crystal  space group  method  remark  result  observed
orthorhombic SiTe  Cmc2<sub>1</sub>  HSE06 with spin-orbit coupling where it matters, at 300 K  -  n-type DOS effective mass m<sub>d</sub>* at the HSE06 level 0.56 m₀  -
film of P6<sub>4</sub>22 TaSi<sub>2</sub>(10-10) on Cmcm Pd<sub>3</sub>S(001)  -  r²SCAN+rVV10  -  interface separation energy 4.17 J/m^2; d<sub>min</sub> (film–substrate) 2.31 Å; CPD -0.570 eV  -
film of Fm-3m Pb(110) on R3m GeTe(11-20)  -  r²SCAN+rVV10  -  d<sub>min</sub> (film–substrate) 2.93 Å; potential step due to the interface dipole -0.663 eV  -
film of P-3m1 Ag<sub>2</sub>F(01-11) on Cmcm YBO<sub>3</sub>(100)  -  r²SCAN+rVV10  -  d<sub>min</sub> (film–substrate) 2.17 Å; potential step due to the interface dipole 0.735 eV  -
film of R-3m B<sub>6</sub>O(0001) on P-3m1 SrMg<sub>2</sub>Sb<sub>2</sub>(0001)  -  r²SCAN+rVV10  -  interface separation energy 1.46 J/m^2; d<sub>min</sub> (film–substrate) 2.21 Å; potential step due to the interface dipole 1.46 eV  -
film of Fm-3m LaH<sub>2</sub>(110) on Fm-3m TiC(100)  -  r²SCAN+rVV10  -  interface separation energy 1.33 J/m^2; d<sub>min</sub> (film–substrate) 2.57 Å; CPD -2.86 eV  -
P4<sub>2</sub>/mnm NiF<sub>2</sub>(101)/Pbcn AlTaO<sub>4</sub>(001) interface, coincidence cell 3  -  r²SCAN+rVV10 with HSE06 band edges  -  valence band offset (film relative to the substrate) -0.234 eV; conduction band offset (film relative to the substrate) 0.772 eV  -
monolayer ZrS<sub>2</sub> stacked on monolayer Mo<sub>0.75</sub>W<sub>0.25</sub>Se<sub>2</sub>  -  r²SCAN+rVV10 with HSE06 band edges  this method failed a lab check: barrier for holes  valence band offset (bottom layer relative to the top layer) 1.40 eV  -
film of Fm-3m PtSn<sub>2</sub>(111) on Fm-3m Au(111)  -  r²SCAN+rVV10  -  interface separation energy 1.62 J/m^2; d<sub>min</sub> (film–substrate) 2.67 Å; CPD -0.953 eV  -
wurtzite-stannite Cu<sub>2</sub>CdGeS<sub>4</sub>  Pmn2<sub>1</sub>  r²SCAN+rVV10  -  mean atomic volume 19.5 A^3/atom  volume = 19.85 Å³/atom (diffraction)
Ge/Si<sub>0.125</sub>Ge<sub>0.875</sub> heterostructure, coherently strained to (110)-oriented Ge  -  HSE06 with spin–orbit coupling  -  conduction band offset (second layer relative to the first layer) -0.0379 eV; valence band offset (first layer relative to the second layer) 0.0822 eV; calculated E<sub>g</sub>(first layer) 0.716 eV; calculated E<sub>g</sub>(second layer) 0.761 eV  -
Pa-3 MgSe2(100) on Fd-3m Ge(100)  -  r²SCAN+rVV10 with HSE06 band edges  -  valence band offset (film relative to the substrate) -0.899 eV; conduction band offset (film relative to the substrate) 1.10 eV  -
film of Pm-3m TbMg(110) on Pnma CsPbBr<sub>3</sub>(010), coincidence cell 2  -  r²SCAN+rVV10  this method failed a lab check: work of separation  interface separation energy 1.48 J/m^2  -
film of Pm-3m RbHgF<sub>3</sub>(110) on F-43m GaAs(110)  -  r²SCAN+rVV10  -  interface separation energy 1.31 J/m^2; d<sub>min</sub> (film–substrate) 1.85 Å; potential step due to the interface dipole 0.0367 eV  -
P63/mmc Na3As(10-10) on R3m GeTe(11-20), fit 2  -  r²SCAN+rVV10  -  interface separation energy 0.508 J/m^2; d<sub>min</sub> (film–substrate) 2.33 Å; potential step due to the interface dipole -1.69 eV  -
film of Fm-3m Ni(111) on Fm-3m Au(111)  -  r²SCAN+rVV10  -  interface separation energy 3.05 J/m^2; d<sub>min</sub> (film–substrate) 2.48 Å; CPD -0.432 eV  -
InSe on WS2  -  r²SCAN+rVV10 with HSE06 band edges  this method failed a lab check: barrier for holes  valence band offset (bottom layer relative to the top layer) 0.580 eV  -
Fm-3m CdO(100) on C2/c BiVO4(010)  -  r²SCAN+rVV10 with HSE06 band edges  -  valence band offset (film relative to the substrate) 0.957 eV; conduction band offset (film relative to the substrate) -1.30 eV  -
orthorhombic ScAlSi  Cmcm  r2SCAN meta-GGA  -  work of adhesion at the interface with Cu(001) calculated with the r2SCAN functional 2.24 J/m^2  -
Zn<sub>0.25</sub>Mg<sub>0.75</sub>S<sub>0.8125</sub>Se<sub>0.1875</sub>/Ge heterostructure, coherently strained to (110)-oriented Ge  -  HSE06 with spin–orbit coupling  this method failed a lab check: barrier for electrons  conduction band offset (second layer relative to the first layer) -0.331 eV  -
Au<sub>3</sub>Ir/amorphous HfSiO<sub>4</sub>  -  r²SCAN with HSE06 band edges  a learned potential made the glass; doubtful  p-type barrier height 3.64 eV  -
two-layer MoTe<sub>2</sub> slab  -  r²SCAN+rVV10  this method failed a lab check: work of separation  separation work 0.359 J/m^2  -
I4/mmm WSi2(001) on P42/mnm Bi2MgO6(100)  -  r²SCAN+rVV10  this method failed a lab check: work of separation  interface separation energy 4.18 J/m^2  -
P2<sub>1</sub>/m HfSe<sub>3</sub>(001)/R-3c Ga<sub>2</sub>O<sub>3</sub>(01-12) interface, coincidence cell 2  -  r²SCAN+rVV10 with HSE06 band edges  -  valence band offset (film relative to the substrate) 1.92 eV; conduction band offset (film relative to the substrate) -1.89 eV  -